Computed values

Task: estimate the Boltzmann transport at a constant relaxation time (r²SCAN's bands fitted to HSE06's, with spin-orbit coupling) result for zinc-blende GeSi.
Answer: hole conductivity effective mass at p = 10²¹ cm⁻³ and 600 K 0.36 m_0, thermopower at 600 K for hole doping of 10²¹ cm⁻³ within the constant scattering time approximation 61.6 μV K⁻¹, n-type PF_best/PF_worst at 600 K and the optimal doping for the best axis 1.0, best-to-worst-axis S²σ ratio at 600 K, at the hole concentration that maximizes the best-axis S²σ 1.0, n-type Fermi surface complexity factor Nv*K* (10²¹ cm⁻³, 600 K) 6.8 and Fermi surface complexity factor at a hole concentration of 10²¹ cm⁻³ and 600 K 5.0

Q: What does derived from AMSET without the carriers' screening of phonons (r²SCAN's bands fitted to HSE06's, with spin-orbit coupling), and from the phonons' Boltzmann equation (r²SCAN) give for MgCdZn2O4 (space group Pc) (temperature: 300)?
A: The maximum n-type thermoelectric figure of merit at 900 K (κL scaled from 300 K) is 0.0815.

Task: estimate the hybrid DFT (HSE06) result for Ca3Ga2Hf2SiO12 (space group No. 142).
Answer: formation energy per atom -3.05 eV per atom

Q: What does DFT (r2SCAN) give for Pm2SiO4Se (space group Pbcm)?
A: The bulk modulus B0 is 113 GPa.

Task: estimate the DFT (r2SCAN) result for Pb2MgTeO6 (space group No. 225).
Answer: atomic volume 12.7 A^3/atom
In experiments on Pb2MgTeO6 (Fm-3m), the volume is 12.72 Å³/atom (diffraction).

Q: What does r²SCAN+rVV10 give for FeSi-type CoSi?
A: The G-modulus is 135 GPa and the elastic modulus (E) is 344 GPa.

Task: estimate the perturbation theory (r²SCAN) result for Cu2MgGeSe4 (space group No. 121).
Answer: ε∞ used in AMSET 9.4

Q: What does DFT (r2SCAN) give for TiS2 (space group No. 62)?
A: The calculated density is 3.85 g cm⁻³, the energy relative to the most stable decomposition products is 324 meV atom⁻¹ and the cohesive energy is 4.70 eV per atom.
As measured, TiS2 (P-3m1) has a cohesive energy of 4.94 eV per atom (heats of formation). As measured, TiS2 (hexagonal, P-3m1) has a density of 3.22 g/cm³.

Q: What does DFT (r2SCAN) give for the (0001) Hf3ZrC2 surface (space group No. 166)?
A: The work function is 4.58 eV.

Q: What does r²SCAN+D4 give for the (0001) CdSb4Te7 surface (space group No. 164)?
A: The surface energy γ is 0.14 J m⁻².

Q: What does Boltzmann equation in r²SCAN+rVV10 give for chalcopyrite AgGaS2?
A: The fraction of the phonon thermal conductivity carried by interband tunneling at 300 K (r2SCAN BTE) is 14.00 %, the ratio of maximum to minimum directional lattice thermal conductivity at 300 K from the Boltzmann transport equation with the r2SCAN functional is 1.14, the minimum over directions of the lattice thermal conductivity κl at 300 K from r2SCAN Boltzmann transport is 0.85 W m-1 K-1, the ⟨Γ/ω⟩ (phonon BTE, r2SCAN, 300 K) is 3.50 % and the mean phonon thermal conductivity κph at 300 K calculated using r2SCAN with van der Waals corrections is 0.90 W m-1 K-1.
Experiment gives AgGaS2 (I-42d) a thermal conductivity of 0.015 W/(cm K), or 1.5 W/(m K) (chalcopyrite).

Task: estimate the DFT (r2SCAN) result for the (102) surface of Ca5Hg3 (space group I4/mcm).
Answer: work function 2.96 eV

Task: estimate the an index that was given by hand result for Ta6Fe7 (space group No. 166) (gap: HSE06, wavelength: 193, period: 100, width: 30, height: 150) (remark: with an index that was given by hand).
Answer: WGP extinction ratio at 193 nm 11.5 dB, TM transmittance of the wire-grid polarizer at 193 nm 28 %, Re(ñ) of the film at 193 nm 0.93 and imaginary refractive index k of the film at 193 nm 2.15

Q: What does hybrid DFT (HSE06) give for telluronevskite (Bi3TeSe2) (space group P-3m1)?
A: The atomic volume is 33.0 A^3/atom.

Task: estimate the G0W0 from r²SCAN result for orthorhombic Y2TiO5 (space group Pnma).
Answer: onset of fast impact ionization (II) by conduction electrons in one-shot GW 9.41 eV, calculated G0W0 quasiparticle gap used in the ionisation rate calculation 5.78 eV, G0W0 onset energy for rapid impact ionization by hot holes 15.7 eV and G0W0 electron lifetime at 15 eV above the CBM 1.06 fs

Task: estimate the r²SCAN+U result for NiGeO4 (space group I41md).
Answer: atomic volume 9.0 A^3/atom

Task: estimate the DFT-PBEsol result for the (110) Ga2BiSb surface (space group No. 122).
Answer: surface energy γ 0.48 J m⁻²

Task: estimate the an independent-particle absorption spectrum (r²SCAN, shifted to HSE06's gap) result for Th2S3-type Ti2O3.
Answer: calculated energy of the absorption threshold above the fundamental gap 0.17 eV, Δn(589 nm) 0.304 and real refractive index (589 nm) 3.43

Task: estimate the DFT (r2SCAN) result for ScNb2O6 (space group P21/c).
Answer: calculated density 5.08 g cm⁻³, energy relative to the most stable decomposition products 46 meV atom⁻¹, cohesive energy 6.90 eV per atom and electronic density of states at the Fermi level N(EF) 0.33 per eV per atom

Q: What does DFT (r2SCAN) give for the (010) surface of Ca2PtN2 (space group Immm)?
A: The surface energy γ is 1.08 J m⁻².

Q: What does DFT (r2SCAN) give for Ho3Sc2S7 (space group No. 8)?
A: The atomic volume is 21.0 A^3/atom.

Q: What does r²SCAN with the gap of HSE06, with independent particles give for LaSiTe3 (space group P21/c)?
A: The largest principal refractive index in the long-wavelength limit is 2.99 and the Wemple–DiDomenico oscillator energy is 4.4 eV.

Q: What does r²SCAN+U+rVV10 give for BaCoO2 (space group P3121)?
A: The max. atomic moment is 2.37 μ_B, the Js is 0.00 T and the energy of the lowest non-ferromagnetic order relative to the ferromagnetic state is -76 meV per magnetic atom.

Task: estimate the DFT (r2SCAN) result for SrHf3N4 (space group No. 166).
Answer: minimum plasma frequency over polarization directions 4.38 eV, intermediate principal plasma energy normalized to the largest 1, α_sol (flat surface) 34 %, visible light transmittance of a film 10 nm thick 86 %, negative of the ratio of the real to the imaginary part of the permittivity at 633 nm 2.65 and reflectance R at λ = 633 nm 79 %

Q: What does DFT (r2SCAN) give for Tl2SnTe3 (space group No. 62)?
A: The net magnetization is 0.00 μB per atom.

Q: What does DFT-PBEsol give for Ti2Si (space group No. 140)?
A: The G-modulus is 105 GPa and the elastic modulus (E) is 256 GPa.

Task: estimate the a fit to the RPA's screening (on r²SCAN's bands) result for KHg2Cl5 (space group P21/m).
Answer: reciprocal screening length 1.26 Å⁻¹

Task: estimate the HSE06 with spin-orbit coupling where it matters, at 300 K result for CuGa2AsSe2 (space group No. 119).
Answer: n-type DOS effective mass md* at the HSE06 level 0.09 m_0

Q: What does derived from AMSET without the carriers' screening of phonons (r²SCAN's bands fitted to HSE06's, with spin-orbit coupling), and from the phonons' Boltzmann equation (r²SCAN) give for rock-salt ScN?
A: The p-type zT_max at 600 K with κ_lat extrapolated from 300 K is 0.0461.

Task: estimate the at 10600 nm, r²SCAN carried to HSE06's gap by Miller's rule result for Ag2Ga2TeSe3 (space group No. 5) (wavelength: 10600).
Answer: largest effective nonlinear optical coefficient d_eff under phase matching at 10600 nm 48.52 pm/V, d_eff²/n³ for phase-matched SHG at 10600 nm 115.91 pm²/V², powder d_eff (λ = 10600 nm) 43.12 pm/V and maximum SHG coefficient d for parallel pump and harmonic polarizations at 10600 nm 70.09 pm/V

Q: What does r²SCAN+rVV10 give for Cu2CdSiTe2Se2 (space group C2)?
A: The net magnetization is 0.00 μB per atom.

Task: estimate the DFT-PBEsol result for the (110) surface of InGaTe3 (space group Cc) (remark: may be polar).
Answer: surface energy γ 0.39 J m⁻²